Simulation summary

| compound | symmetry | case | functional | remark | result | experiment |
|---|---|---|---|---|---|---|
| MgSe$_6$Sn$_5$ | C2/m | - | DFT-HSE06 | - | lattice constant a 7.309 Å; lattice constant b 12.57 Å; lattice constant c 7.312 Å; density 5.719 g/cm³; mean distance to the nearest neighbour 2.848 Å; β of the conventional cell 109.3 ° | - |
| Ta4RuFe3 | P4/mmm | - | r2SCAN+rVV10 | - | net moment 0.47 μB/atom | - |
| Co$_4$PdPt$_3$ | P4mm | spins ferromagnetic | DFT-PBEsol | - | net moment 1.07 μB/atom | - |
| Na$_2$Se$_3$Si | P2$_1$/c | - | DFT-PBEsol | - | mean electron mass 0.72 m_e | - |
| FrKNaSb | P$\bar{3}$m1 | - | DFT-HSE06 | - | elastic constant C33 6.07 GPa; elastic constant C44 6.76 GPa; Poisson's ratio (Hill average) 0.203; longitudinal speed of sound in a polycrystal 2.108 km/s; transverse speed of sound in a polycrystal 1.287 km/s; elastic Debye temperature 119.6 K | - |
| Hg$_3$S$_4$Te$_2$Zn$_3$ | P3m1 | - | DFT-r2SCAN | - | volume 25.6 Å³/atom | - |
| Ba$_4$I$_2$PbSe | P2/m | - | PET-OMat-S+D3(BJ) (machine-learned potential) | - | lowest optical phonon at the zone centre (negative if imaginary) 34.06 cm⁻¹ | - |
| H3PSe4 | Cm | - | HSE06+D3 | - | mean electron mass 1.27 m_e | - |
| AsCsI$_6$Li$_2$ | R$\bar{3}$ | - | DFT-HSE06 | - | volume 43.0 Å³/atom | - |
| zircon-type LaO$_4$V | - | - | DFT-HSE06 | - | calculated band gap 4.55 eV | LaO4V (monoclinic monazite, P21/c): band gap = 3.5 eV (powder) |
| CaAg6Ga2 | P4/mmm | - | DFT-r2SCAN | - | density 8.070 g/cm³; mean distance to the nearest neighbour 2.722 Å; lattice constant a 4.196 Å; lattice constant c 9.664 Å; mean distance from the Ga site to its 5 nearest neighbours 2.595 Å | - |
| Zn3Hg2SeTe4 | R3m | - | Stillinger-Weber (force field) | without LO-TO splitting | top optical phonon 294 cm-1 | - |
| Ag$_3$SnSr$_4$ | Pmm2 | +3% biaxial strain in the (001) plane, other dimensions held | AM05 | - | calculated band gap 0.00 eV | - |
| Ga2Al5P7 | R3m | -2% uniaxial strain along [11-20] | DFT-r2SCAN | - | calculated band gap 1.63 eV | - |
| Co$_4$Ni$_5$Ru | P3m1 | - | PET-OMat-S (machine-learned potential) | - | lowest optical phonon at the zone centre (negative if imaginary) 43.07 cm⁻¹ | - |
| Co$_6$Ge$_5$Ti | Cmmm | - | SevenNet-l3i5 (machine-learned potential) | doubtful: it relaxed to a cell whose proportions differ from the given one's by over 8% | lowest optical phonon at the zone centre (negative if imaginary) 66.52 cm⁻¹ | - |
| GeHf$_2$ | I4/mcm | +1.6% biaxial strain in the (110) plane, other dimensions held | DFT-r2SCAN | doubtful | density of states within about 0.2 eV of the Fermi level 0.371 states/eV per atom | - |
| PdSnTa$_6$ | P3 | - | PET-OMAD-S (machine-learned potential) | - | shear modulus (Hill average) 71.54 GPa; Young's modulus (Hill average) 190.6 GPa; elastic constant C11 277.8 GPa; elastic constant C12 131.2 GPa; elastic constant C13 157.2 GPa; elastic constant C33 257.9 GPa | - |
| Co2PdPtFe8 | C2/m | - | DFT-r2SCAN | - | net moment 2.27 μB/atom | - |
| Cl$_6$Mn$_2$Pb | P$\bar{3}$1m | - | DFT-r2SCAN | - | net moment 1.11 μB/atom | - |
| CoPtTiZn | F$\bar{4}$3m | on the lattice of TiCoNiZn | DFT-r2SCAN | - | elastic constant C12 290.9 GPa; elastic constant C44 164.1 GPa; largest spin moment on one atom 1.228 μB; Poisson's ratio (Hill average) 0.361; longitudinal speed of sound in a polycrystal 5.984 km/s; transverse speed of sound in a polycrystal 2.791 km/s | - |
| BiLa$_4$SbSe$_2$ | P2/m | - | SevenNet-l3i5 (machine-learned potential) | without LO-TO splitting | top optical phonon 145 cm-1 | - |
| AsP$_3$Sb$_4$Ti$_8$ | I4/mmm | - | DFT-r2SCAN | - | density 5.655 g/cm³; mean distance to the nearest neighbour 2.575 Å; lattice constant a 7.536 Å; lattice constant c 10.73 Å; mean distance from the Ti site to its 6 nearest neighbours 2.676 Å | - |
| CrHf$_2$Pd | Fm$\bar{3}$m | - | PET-OMat-S (machine-learned potential) | without LO-TO splitting | top optical phonon 188 cm-1 | - |
| AuO$_6$Sb$_3$ | P2/m | - | TASK | - | hole mass (harmonic mean over directions) 1.388 m_e | - |
| NbRe$_2$Te$_8$W | Pmm2 | - | MS0 | doubtful: it includes the strain energy of another functional's geometry | energy of formation -0.07 eV/atom | - |
| AgSe$_2$Y | C2/m | - | GLLB-SC | - | hole mass (harmonic mean over directions) 0.415 m_e | - |
| Al$_6$SSe$_3$Te$_2$ | P3m1 | -1% biaxial strain in the (0001) plane | HSE06+D3 | - | lattice constant a 3.779 Å; lattice constant c 25.54 Å; density 3.606 g/cm³; mean distance to the nearest neighbour 2.482 Å; shortest distance from Te to its first shell of neighbours 2.592 Å; longest distance from Te to its first shell of neighbours 2.593 Å | - |
| CrVO4-type GaO$_4$P | - | on the lattice of AlPO4 | DFT-PBEsol | - | calculated smallest direct gap 3.854 eV | unstrained GaO4P (P3121): band gap = 7.1 eV |
| Co$_2$Fe$_4$Pd | I4mm | +0.8% biaxial strain in the (110) plane | DFT-r2SCAN | - | net moment 2.19 μB/atom | - |
| MoNb$_2$Ti | P4/mmm | +0.5% uniaxial strain along [001] | CHGNet 0.3.0 (machine-learned potential) | - | volume 17.3 Å³/atom | - |
| CsNaO$_4$Zn$_3$ | Cm | - | EV93 | - | mean electron mass 0.30 m_e | - |